First-principles data

La2PtAs2 [P63/mmc], (0001) biaxial strain, ε = +3% by r2SCAN => lattice parameter along the a axis 4.506 angstrom, unit cell dimension c 14.96 angstrom, ρ 7.859 g/cm³, average nearest-neighbour interatomic distance 2.929 angstrom, shortest La–neighbor distance in the first coordination shell 3.146 angstrom, longest La bond length in the first coordination shell 3.264 angstrom
C12H16NiO2S8 [P-1], under an applied pressure of 4 GPa by r2SCAN+D3(BJ) => lattice parameter along the a axis 7.149 angstrom, lattice parameter b 7.273 angstrom, unit cell dimension c 8.539 angstrom, ρ 2.146 g/cm³, average nearest-neighbour interatomic distance 1.292 angstrom, shortest C–neighbor distance in the first coordination shell 1.086 angstrom
Ti8Fe6IrPt [I4/mmm], (110) biaxial strain, ε = -3% by r2SCAN => lattice parameter along the a axis 4.162 angstrom, unit cell dimension c 23.98 angstrom, ρ 8.855 g/cm³, average nearest-neighbour interatomic distance 2.536 angstrom, shortest Fe–neighbor distance in the first coordination shell 2.505 angstrom, longest Fe bond length in the first coordination shell 2.556 angstrom
ScTa2Ga4 [I4/mmm] by r2SCAN => lattice parameter along the a axis 6.599 angstrom, unit cell dimension c 5.497 angstrom, ρ 9.513 g/cm³, average nearest-neighbour interatomic distance 2.684 angstrom
Ag2Mo2O7 [P-1], -1% biaxial strain in the (100) plane by HSE06 => lattice parameter along the a axis 6.065 angstrom, lattice parameter b 7.657 angstrom, unit cell dimension c 7.619 angstrom, ρ 5.511 g/cm³, average nearest-neighbour interatomic distance 1.859 angstrom, shortest O–neighbor distance in the first coordination shell 1.694 angstrom [measured: Ag2Mo2O7 (P-1): a = 6.097, b = 7.507, c = 7.678 Å (295 K, powder XRD, on the paper's own axes)]
ordered GeS0.25Se0.5Te0.25 [P2/m], under an applied pressure of 6 GPa by r2SCAN => lattice parameter along the a axis 6.715 angstrom, lattice parameter b 3.903 angstrom, unit cell dimension c 6.746 angstrom, ρ 6.066 g/cm³, average nearest-neighbour interatomic distance 2.721 angstrom, shortest S–neighbor distance in the first coordination shell 2.708 angstrom
Ca4Mn3Zn [Pmm2], under an applied pressure of 1.5 GPa by r2SCAN => lattice parameter along the a axis 3.947 angstrom, lattice parameter b 4.581 angstrom, unit cell dimension c 11.65 angstrom, ρ 3.078 g/cm³, average nearest-neighbour interatomic distance 2.922 angstrom, shortest Zn–neighbor distance in the first coordination shell 2.662 angstrom
Hf2ZrNi4Ge2Si2 [Immm] by r2SCAN => lattice parameter along the a axis 3.849 angstrom, lattice parameter b 6.423 angstrom, unit cell dimension c 12.74 angstrom, ρ 9.327 g/cm³, average nearest-neighbour interatomic distance 2.462 angstrom